Computed values

Within DFT-LDA, a sheet of W2S3Se (space group Cm) (3 layers) (remark: doubtful) is found to have an average electron effective mass of 0.57 m_e.
Sn_{Ti} in Hf₃N₅Ti₂ (space group No. 166) (16.7% Sn substitution) was studied in DFT (PBEsol), where its average DOS within approximately ±0.4 eV of the Fermi level equals 0.352 states/eV per atom.
Ge_{Ga} (next to 4 As) in AsGaInP (space group No. 156) (1 of 9 replaced) was studied in PBE+D3(BJ) (remark: doubtful: it includes the strain energy of another functional's geometry), where its substitution energy equals 1.16 eV.
Within GLLB-SC, alpha-germanium(II) sulfide is found to have a theoretical VBM–CBM gap of 2.29 eV. In experiments on it, the band gap is 1.59 eV (single crystal, room-temperature absorption).
N_{O} (next to 2 Mg and 2 Zn) in MgO₄Zn₃ (space group No. 25) (25% N substitution) was studied in r2SCAN meta-GGA (remark: doubtful), where its net spin magnetic moment per cell equals 1 Bohr magnetons and its largest atomic spin magnetic moment equals 0.530 Bohr magnetons.
Within DFT-LDA, a freestanding sheet of HfSe₄Zr (space group No. 11) (2 layers thick) is found to have an electron affinity of 5.39 eV.
Within DFT (PBEsol), Pt4Bi5P3 (space group R3) is found to have a ΔEf of -0.29 eV/atom.
a (110)-oriented CsCl-type caesium iodide surface (space group No. 221) (16.5 Å thin film) was studied in PBE+D3(BJ), where its electron affinity equals 1.60 eV. In experiments on CsI (Pm-3m), the electron affinity is 0.1 eV.
Within DFT (PBEsol), a (010)-oriented N₅Sc₃Y₂ surface (space group No. 71) (4.7 Å thin film) is found to have an average distance from each atom to its closest neighbor of 2.161 Å, a height difference between the highest and lowest nuclei in the film of 2.450 Å and a minimum nearest-neighbour distance of 2.081 Å.
a (100)-oriented As₂FeNiRb surface (space group No. 119) (3.8 Å thin film) was studied in DFT-LDA (remark: doubtful), where its average DOS within approximately ±0.2 eV of the Fermi level equals 0.967 states/eV per atom.
A neutral Zr vacancy in β-ZrSi (space group Cmcm) (24-atom cell, Si-rich) was studied in DFT (PBEsol), where its ΔEf equals 2.05 eV.
A freestanding sheet of HfPtS₄ was studied in r2SCAN+rVV10, where its theoretical VBM–CBM gap equals 1.15 eV.
Within DFT (PBEsol), C_{N} in NZr₂ (space group No. 136) (1 of 8 replaced) is found to have a lattice parameter along the a axis of 5.380 Å, a c-axis lattice parameter of 3.288 Å, a mean distance between the dopant and its 6 nearest neighbours of 2.278 Å and a per-atom volume change ΔV/V0 of 0.734 %.
Neutral V_{Zn} in zinc blende ZnO (Zn-rich case, periodic cell with 32 atoms) was studied in SevenNet-l3i5+D3(BJ) (machine-learned potential), where its ΔEf equals 5.45 eV.
Within DFT (PBE), neutral Liᵢ in Li₁₆N₈Nb₂O (space group No. 148) (periodic cell with 27 atoms) is found to have a largest atomic shift in the host crystal of 0.184 Å.
a (100)-oriented Al₃As₂P surface (space group No. 119) (9.9 Å thin film) was studied in HSE06 hybrid DFT, where its ionization potential equals 5.89 eV.
Ge₅Si₃ (space group No. 160) was studied in DFT (PBEsol), where its lattice parameter along the a axis equals 3.952 Å and its c-axis lattice parameter equals 38.70 Å.
Within DFT (PBE), neutral Au_{Sn} (site 1 of 2) in Ag₃Au₃Sn₂ (space group No. 38) (periodic cell with 32 atoms) is found to have an average DOS within approximately ±0.4 eV of the Fermi level of 0.288 states/eV per atom.
Within DFT (PBEsol), neutral Vac_{V} in Ge₃V (space group No. 223) (Ge-rich case, periodic cell with 32 atoms) is found to have a ΔEf of 1.50 eV.
a (100)-oriented As₂Ni₂Sr surface (space group No. 139) (8.3 Å thin film) was studied in DFT (PBE), where its theoretical VBM–CBM gap equals 0.00 eV. Experimentally, bulk As2Ni2Sr (I4/mmm) has a band gap of 0 eV (a metal, no gap).
a (010)-oriented HfSi₄Ti surface (space group No. 38) (5.4 Å thin film) was studied in PET-OMAD-S (machine-learned potential), where its surface energy per unit area equals 2.11 J/m2.
Within PBE+D3(BJ), the (11-20) surface of Al2CTe (space group R3m) (5.4 Å film) is found to have a theoretical smallest valence-to-conduction band gap at the same k-point of 0.186 eV.
Within PBE+D3(BJ), a (100)-oriented GeO₄Si surface (space group No. 65) (12.3 Å thin film) is found to have a theoretical VBM–CBM gap of 2.58 eV.
a (110)-oriented 3C-carborundum surface (H-passivated thin film, t = 9.3 Å) was studied in PBE0@PBE, where its electron affinity equals 2.44 eV.